DFT results

DFT-PBEsol run on MoCrSi4 (molybdenum chromium silicide) in C2/m finished: volume = 12 Å³/atom
DFT (LDA) run on Cd2SbAuTe5 in P3m1 finished: density of states within about 0.4 eV of the Fermi level = 0.438 states/eV per atom
BLYP run on SrCaIr3O8 (strontium calcium iridium oxide) in R3m, neutral Ca antisite on the Ir site, simulation box of 26 atoms finished: density of states within about 0.4 eV of the Fermi level = 0.540 states/eV per atom
DFT-PBE run on TiPN3 in Amm2, substitutional O on the N site (next to 1 P), substitution level 1/18 finished: lattice constant a = 2.825 Å, lattice constant b = 5.361 Å, lattice constant c = 8.618 Å, mean distance from the doped site to its nearest neighbour = 1.592 Å, change in volume per atom = 0.361 %
DFT (LDA) run on NbSnSe4 (niobium tin selenide) in P-3m1, neutral Se vacancy (next to 3 Sn), 24-atom cell, chemical potentials of the pure elements (remark: doubtful: it includes the strain energy of another functional's geometry) finished: formation energy = 1.3 eV
SevenNet-0 (machine-learned potential) run on ordered MgGeAs0.5P1.5 in C2 finished: bulk modulus = 59 GPa
Stillinger-Weber (force field) run on coloradoite (HgTe) finished: bulk modulus = 42 GPa [measured: bulk modulus = 42.3 GPa]
MACE-MPA-0 (machine-learned potential) run on (100) ordered InAs0.8Sb0.2 surface in I-4m2, slab thickness = 6.6 Å finished: surface energy = 0.5 J/m2
MACE-MPA-0 (machine-learned potential) run on (0001) intermetallic Mn3Sn surface in P63/mmc, slab thickness = 6.4 Å finished: surface energy = 1.2 J/m2
DFT-PBEsol run on intermetallic Zr4PtZn in C2/m finished: density of states within about 0.2 eV of the Fermi level = 0.700 states/eV per atom
PBE+D3 run on CaGa3Si (calcium gallium silicide) in I4mm finished: calculated band gap = 0.0 eV
DFT (LDA) run on Na3BiO4 in I-42m, (100) surface, 13.1 Å film finished: electron affinity = 5.1 eV